We ran PET-OMAD-S (machine-learned potential) on Ga2B2N3Sb (#38) (remark: without LO-TO splitting) and found that its highest Γ-point phonon frequency is 1785 1/cm. We ran PET-MAD-S 1.6+D3(BJ) (machine-learned potential) on BiInSe2Te (R3m) (remark: without LO-TO splitting) and found that its highest Γ-point phonon frequency is 179 1/cm. When SnO2 (#60) (with the lattice vectors of TiO2) is calculated with rigid-ion Morse (force field) (remark: without LO-TO splitting), the highest Γ-point phonon frequency is 984 1/cm. In experiments on unstrained SnO2 (P42/mnm), the highest zone-centre phonon is 781 cm⁻¹ (Raman). When CsRbSnCl6 (F-43m) is calculated with PBE (remark: without LO-TO splitting), the highest Γ-point phonon frequency is 282 1/cm. We ran PET-OMat-S (machine-learned potential) on RuCuAl12 (Amm2) (at 10 GPa) (remark: without LO-TO splitting) and found that its highest Γ-point phonon frequency is 474 1/cm. When RbMgBO3 (P63/mmc) is calculated with MACE-MPA-0 (machine-learned potential) (remark: without LO-TO splitting), the highest Γ-point phonon frequency is 1054 1/cm. We ran PBEsol on AlPO4 (I-4) (remark: without LO-TO splitting) and found that its highest Γ-point phonon frequency is 1093 1/cm. We ran PBEsol on rutile HfO2 (+0.8% (001) biaxial strain) (remark: without LO-TO splitting) and found that its highest Γ-point phonon frequency is 784 1/cm. In experiments on unstrained HfO2 (P21/c), the highest zone-centre phonon is 773 cm⁻¹ (Raman scattering). We ran PBE on GaYN2 (#156) (remark: without LO-TO splitting) and found that its highest Γ-point phonon frequency is 606 1/cm. We ran PET-OMat-S (machine-learned potential) on BiCuSeO (P4/nmm) (at 10 GPa) (remark: without LO-TO splitting) and found that its highest Γ-point phonon frequency is 458 1/cm. When Mn2K2RbF7 (#139) (+1% (001) biaxial strain) is calculated with r²SCAN (remark: not the ground state; without LO-TO splitting), the highest Γ-point phonon frequency is 416 1/cm. When AuCu3-type In3Y is calculated with PET-OMAD-S (machine-learned potential) (remark: without LO-TO splitting), the highest Γ-point phonon frequency is 163 1/cm. We ran GFN1-xTB (tight binding) on AlB3N2As2 (#156) (remark: without LO-TO splitting) and found that its highest Γ-point phonon frequency is 856 1/cm. When ordered In0.5Ga0.5Se0.5Te0.5 (#187) is calculated with PBE+D3(BJ) (remark: without LO-TO splitting), the highest Γ-point phonon frequency is 276 1/cm. When ordered HgS0.5Se0.25Te0.25 (#156) is calculated with Stillinger-Weber (force field) (remark: without LO-TO splitting), the highest Γ-point phonon frequency is 337 1/cm. When Pb4GeSe3Te2 (Cm) (on the lattice of Pb4SnSe3Te2) is calculated with PET-OMAD-S (machine-learned potential) (remark: without LO-TO splitting), the highest Γ-point phonon frequency is 170 1/cm. We ran PBEsol on VNa3O4 (#121) (+1.6% (001) biaxial strain) (remark: without LO-TO splitting) and found that its highest Γ-point phonon frequency is 819 1/cm. When La2O3 (#191) (-2% (0001) biaxial strain) is calculated with PBEsol (remark: without LO-TO splitting), the highest Γ-point phonon frequency is 579 1/cm. Experiment gives unstrained La2O3 (P-3m1) a highest zone-centre phonon of 408 cm⁻¹ (single crystal, Raman spectroscopy). When CuVI2F (#10) is calculated with PET-OMat-S (machine-learned potential) (remark: without LO-TO splitting), the highest Γ-point phonon frequency is 261 1/cm. When CoCO3 (R-3c) (+3% uniaxial strain along [0001]) is calculated with CHGNet 0.3.0 (machine-learned potential) (remark: without LO-TO splitting), the highest Γ-point phonon frequency is 1103 1/cm. We ran SevenNet-l3i5 (machine-learned potential) on Sr2HfSnO6 (I4/m) (remark: without LO-TO splitting) and found that its highest Γ-point phonon frequency is 775 1/cm. We ran PBE on MgPb2TeO6 (Fm-3m) (+1% biaxial strain in the (001) plane) (remark: without LO-TO splitting) and found that its highest Γ-point phonon frequency is 721 1/cm. Experimentally, unstrained MgPb2TeO6 (Fm-3m) has a highest zone-centre phonon of 761 cm⁻¹ (powder, Raman). When TaAlCa2O6 (#123) (with the lattice vectors of Pb2AlTaO6) is calculated with PBE (remark: without LO-TO splitting), the highest Γ-point phonon frequency is 732 1/cm. We ran MACE-MPA-0 (machine-learned potential) on MoCrPb2O8 (#119) (remark: without LO-TO splitting) and found that its highest Γ-point phonon frequency is 874 1/cm. When ZnLi3 (#225) is calculated with PBEsol (remark: without LO-TO splitting), the highest Γ-point phonon frequency is 377 1/cm. We ran PBEsol on Cu2FI (#156) (remark: without LO-TO splitting) and found that its highest Γ-point phonon frequency is 371 1/cm. We ran r²SCAN on Ga3NP2 (#156) (remark: without LO-TO splitting) and found that its highest Γ-point phonon frequency is 588 1/cm. When Zr2TaC (P63/mmc) is calculated with SevenNet-0 (machine-learned potential) (remark: without LO-TO splitting), the highest Γ-point phonon frequency is 554 1/cm. We ran MACE-MPA-0 (machine-learned potential) on CdSTe4 (Pmn21) (remark: without LO-TO splitting) and found that its highest Γ-point phonon frequency is 271 1/cm. When InAs (+1.5% (110) biaxial strain) is calculated with GFN1-xTB (tight binding) (remark: without LO-TO splitting), the highest Γ-point phonon frequency is 223 1/cm. Measurements on unstrained InAs (F-43m) find a highest zone-centre phonon of 216.3 cm⁻¹ (Raman line scan). We ran PBEsol on rock-salt SnS (Fm-3m) (remark: without LO-TO splitting) and found that its highest Γ-point phonon frequency is 39 1/cm. When Cr4C3N (Pm-3m) is calculated with PBEsol (remark: not the ground state; without LO-TO splitting), the highest Γ-point phonon frequency is 612 1/cm.